DFT results

Within r²SCAN+rVV10, BCsSe₃Sn (space group Pm, No. 6) is found to have a computed band gap of 2.07 eV. Within r²SCAN+U+rVV10, Cl₈Fe₂Rb₃ (space group Amm2, No. 38) (remark: the magnetic order is undecided) is found to have a largest atomic moment of 3.99 μB, a magnetisation of 0.03 T and a lead of parallel spins over the best other order of -118.1 meV per magnetic atom. AgBiTe₂ (space group R3̄m, No. 166) was studied in rev-vdW-DF2, where its magnetic moment equals 0.00 μB per atom. Within HSE06+D3, Br₂ClLu (space group C2/m, No. 12) is found to have a computed band gap of 5.13 eV. Within r²SCANh, Ca₂NbO₆Y (space group R3, No. 146) is found to have a formation energy of -3.39 eV per atom. AlH₆Li₂Mn (space group P3̄m1, No. 164) was studied in DFT (r2SCAN), where its volume equals 8.9 Å³ per atom. BaLiP₇ (space group P1̄, No. 2) was studied in DFT (r2SCAN), where its volume equals 27.5 Å³ per atom. Mn6Fe3Se10 (space group C222) was studied in DFT (r2SCAN), where its magnetic moment equals 0.84 μB per atom. Within DFT (r2SCAN), GdBe4B (space group P6/mmm) is found to have a largest atomic moment of 7.10 μB, a magnetisation of 0.00 T, a size of the spin polarisation at Fermi level of 0.0 % and a lead of parallel spins over the best other order of -17 meV per magnetic atom. Within DFT (r2SCAN), AlCuLu (space group P6̄2m, No. 189) is found to have a density of 8.22 g/cm³, an energy above competing phases of -70 meV/atom, a cohesive energy of 4.43 eV/atom and a states at Fermi level of 0.53 per eV per atom. CaSe₄SnSr₂ (space group Cmmm, No. 65) was studied in r²SCAN+rVV10, where its density equals 4.71 g/cm³, its energy above competing phases equals 49 meV/atom and its cohesive energy equals 4.40 eV/atom. Br₃RhTe₆ (space group R3̄c, No. 167) was studied in hybrid DFT (HSE06), where its computed least direct gap equals 1.90 eV. Within DFT (PBE), Tl3GaF6 (space group C2/c) is found to have a volume of 19.1 Å³ per atom. Within r²SCAN+U, Fe₂NiO₆Ti (space group R3, No. 146) is found to have a formation energy of -2.08 eV per atom. Ca₇Mg₆ (space group P6/mmm, No. 191) was studied in DFT (r2SCAN), where its magnetic moment equals 0.00 μB per atom. Within DFT (PBE), Cs3CrCl5 (space group I4/mcm) is found to have a formation energy of -1.65 eV per atom. B₂GeMgO₆ (space group R3̄, No. 148) was studied in DFT (PBE), where its formation energy equals -2.25 eV per atom. Au₆Cu₃Mg (space group P4/mmm, No. 123) was studied in DFT (r2SCAN), where its volume equals 15.6 Å³ per atom. Ag₄InSm (space group P6₃mc, No. 186) was studied in DFT (r2SCAN), where its density equals 9.45 g/cm³ and its states at Fermi level equals 0.10 per eV per atom. Within DFT (PBE), CoFeSb₂Zr₂ (space group I4̄2d, No. 122) is found to have a magnetic moment of 0.17 μB per atom. Within G0W0 from r²SCAN, before the exciton, KTaO3 (space group Fd-3m) is found to have a computed band gap by G0W0, before the exciton of 5.17 eV. Within DFT (r2SCAN), Ni₃Ti₄ (space group P6/mmm, No. 191) is found to have a density of 6.43 g/cm³, a cohesive energy of 4.99 eV/atom and a states at Fermi level of 0.901 per eV per atom. Within DFT (r2SCAN), Cr6ZnAs6Te (space group R3m) is found to have a density of 6.24 g/cm³, a cohesive energy of 3.36 eV/atom and a states at Fermi level of 0.317 per eV per atom. Mn2V2O7 (space group Fdd2) was studied in DFT (r2SCAN), where its largest atomic moment equals 3.90 μB, its magnetisation equals 0.00 T and its lead of parallel spins over the best other order equals -9 meV per magnetic atom. In the lab, Mn2V2O7 (alpha, triclinic, P-1) shows an ordered moment of 5.19 μB (single crystal, for Mn, 4 K, single-crystal neutron diffraction refinement). W5IrC4 (space group R-3m) was studied in DFT (r2SCAN), where its volume equals 11.4 Å³ per atom. Sr2MnO2(BO3) (space group Ima2) was studied in r²SCAN+U, where its volume equals 12.0 Å³ per atom. I₂K₆O (space group Fm3̄m, No. 225) was studied in r²SCAN+rVV10, where its density equals 2.39 g/cm³ and its cohesive energy equals 2.34 eV/atom. AlH₅K₂Na (space group Amm2, No. 38) was studied in DFT (r2SCAN), where its formation energy equals -0.29 eV per atom. Within DFT (r2SCAN), Cl₆NaU₂ (space group P3̄, No. 147) is found to have a volume of 24.4 Å³ per atom. Within HSE06 with spin-orbit coupling, Cs₂CuSb (space group Cmcm, No. 63) is found to have an excess of the least direct gap over the band gap by HSE06 with spin-orbit coupling of 0.00 eV and a narrowing of HSE06's band gap by spin-orbit coupling of 0.00 eV. Ru2CrGe (space group Fm-3m) was studied in DFT (PBE), where its volume equals 13.5 Å³ per atom. ClIn (space group P2₁3, No. 198) was studied in r²SCAN+rVV10, where its volume equals 29.3 Å³ per atom.